15R-carborundum, Vac_{Si}^0 (site 2 of 5), Si-rich limit, 70-atom supercell
functional: LAK
remark: doubtful: it includes the strain energy of another functional's geometry
formation energy E_f: 7.80 eV

AgCu6 [C2/m], (001) surface, 11.5 Å film
functional: EAM (force field)
surface formation energy: 1.65 J m⁻²

CdI2-type iron dichloride, nanosheet, 1-layer
functional: rev-vdW-DF2
enthalpy of formation: -0.79 eV/atom

monoclinic Pb3ZrTi2O9 [Cm, no. 8], Zr_{Pb}^0 (5-fold site), 30-atom cell, μ_i = μ_i(pure element)
functional: PET-OMAD-S (machine-learned potential)
formation energy E_f: -2.46 eV

Li2Te (dilithium telluride), (111)-oriented film, ca. 11 Å thick, outermost lithium exchanged for copper
functional: PBE
VBM depth below vacuum: 4.98 eV

(110)-oriented cubic TaMnIrAl surface [F-43m, no. 216], film thickness 6.4 Å
functional: LDA
remark: doubtful
WF: 4.92 eV

(11-20)-oriented hexagonal molybdenum monophosphide surface, film thickness 9.6 Å
functional: PBEsol
density of states N(E) averaged over approximately E_F ± 0.2 eV: 0.895 states/eV per atom

(001)-oriented orthorhombic Au3Bi surface [Pmmn, no. 59], film thickness 12.3 Å
functional: PBE+D4
WF: 4.21 eV

monoclinic ZnCr2O2Se2 [Cm, no. 8], P_{Se} (site 2 of 3), 1 out of 8
functional: r2SCAN
remark: doubtful: it includes the strain energy of another functional's geometry
energy of substitution: 1.54 eV

TaAs2 [C2/m], Ge substituting for As (6-fold site), 4.17% Ge
functional: PBE
calculated occupied-unoccupied gap: 0.000 eV

(001)-oriented CrB-type calcium monosilicide surface [Cmcm, no. 63], film thickness 15.6 Å
functional: r2SCAN
WF: 3.24 eV

Hf2NbCN2 [P3m1], neutral Nb vacancy, 24-atom cell
functional: r2SCAN
average displacement of first-nearest-neighbor atoms away from the defect site: 0.080 angstrom
maximum host-atom displacement: 0.147 angstrom

(11-20)-oriented trigonal LaAgZnAs2 surface [P3m1, no. 156], film thickness 4.3 Å
functional: PBE+D3(BJ)
calculated bandgap energy: 0.97 eV

monoclinic LuScSi2O7 [C2, no. 5], Ca_{Sc}, 1 out of 4
functional: RPBE
remark: doubtful: it includes the strain energy of another functional's geometry
energy of substitution: 3.35 eV

orthorhombic Na2Li2AgCl3Br2 [Imm2, no. 44]
functional: PBE0
calculated bandgap energy: 5.24 eV

tetragonal CdTeMoO6 [P-42_1m, no. 113], nanosheet, 2L
functional: PBE0@PBE
EA: 4.12 eV

cubic ordered Si0.875Ge0.125 [P-43m, no. 215], Ge_{Si}^0 (next to 1 Ge and 3 Si), 32-atom simulation cell
functional: HSE06
calculated largest energy gap near the Fermi level: 0.989 eV
calculated occupied-unoccupied gap: 0.989 eV

(100)-oriented tetragonal CuBiOTe surface [P4/nmm, no. 129], film thickness 4.0 Å
functional: PBE+D3
calculated bandgap energy: 0.00 eV
lab value: bulk CuBiOTe (P4/nmm): band gap 0.4 eV (optical measurement)

WMo2Si6 [C222], (001) surface, 6.6 Å film
functional: SCAN
remark: doubtful: it includes the strain energy of another functional's geometry
surface formation energy: 2.22 J m⁻²

(0001)-oriented ilmenite magnesium metastannate surface, film thickness 14.1 Å
functional: SevenNet-l3i5 (machine-learned potential)
surface formation energy: 0.84 J m⁻²

monoclinic Ge2Sc2Se2Te3 [Cm, no. 8]
functional: PBEsol
a-axis lattice constant: 12.75 angstrom
lattice parameter b: 5.684 angstrom
c-axis lattice parameter: 8.994 angstrom
theoretical density: 5.533 g/cc
average nearest-neighbor distance ⟨d_NN⟩: 2.716 angstrom
interaxial angle β in the conventional cell: 134.4 deg

monoclinic ordered AlP0.5As0.5 [Pm, no. 6], Se_{As} (site 2 of 3), 1 out of 6
functional: PBE
a-axis lattice constant: 6.877 angstrom
lattice parameter b: 3.970 angstrom
c-axis lattice parameter: 9.703 angstrom
average nearest-neighbor distance at the 4-coordinate dopant site: 2.555 angstrom
volumetric strain based on volume per atom: -0.357 %

monoclinic HfZr2Ti3N6 [C2/m, no. 12]
functional: PET-OMAD-S (machine-learned potential)
polycrystalline shear modulus in the Voigt-Reuss-Hill approximation: 149.7 GPa
Young's modulus (Voigt–Reuss–Hill average): 377.4 GPa
Hill-averaged Poisson ratio: 0.260
polycrystalline longitudinal elastic wave velocity v_l: 7.749 km/s
aggregate shear-wave velocity V_S: 4.411 km/s
elastic Debye temperature θ_D: 664.8 K

rock-salt scandium(III) nitride, H_{i}^0, Sc-rich limit, 32-atom supercell
functional: PET-OMat-S (machine-learned potential)
formation energy E_f: 0.85 eV

(111)-oriented fcc elemental cadmium surface, film thickness 17.7 Å
functional: PW91
density of states N(E) averaged over approximately E_F ± 0.2 eV: 0.329 states/eV per atom

tetragonal MnFeNi [I4mm, no. 107]
functional: PBEsol
remark: doubtful
a-axis lattice constant: 2.433 angstrom
c-axis lattice parameter: 10.60 angstrom
theoretical density: 8.974 g/cc
average nearest-neighbor distance ⟨d_NN⟩: 2.433 angstrom
shortest interatomic distance: 2.433 angstrom

orthorhombic Nb3WSi8 [Immm, no. 71]
functional: PBE
density of states N(E) averaged over approximately E_F ± 0.4 eV: 0.285 states/eV per atom

Pt5CdAs [P4/mmm], Pb substituting for As, 1 in 4
functional: WC
density of states N(E) averaged over approximately E_F ± 0.4 eV: 0.502 states/eV per atom

orthorhombic Co2NiAgAl4 [Pmmm, no. 47]
functional: SCAN
density of states N(E) averaged over approximately E_F ± 0.4 eV: 0.315 states/eV per atom
degree of spin polarisation around E_F: -8.80 %
highest spin magnetic moment among all atomic sites: 1.014 Bohr magnetons

tetragonal CeGa2Al2 [I4/mmm, no. 139]
functional: PBE
V/N: 20.0 Å3/atom

MoAsBr, nanosheet
functional: PBEsol
a-axis lattice constant: 3.242 angstrom
thickness between the outermost atoms: 3.518 angstrom

ScAlO3 [R-3]
functional: PBE
elastic Debye temperature θ_D: 762.2 K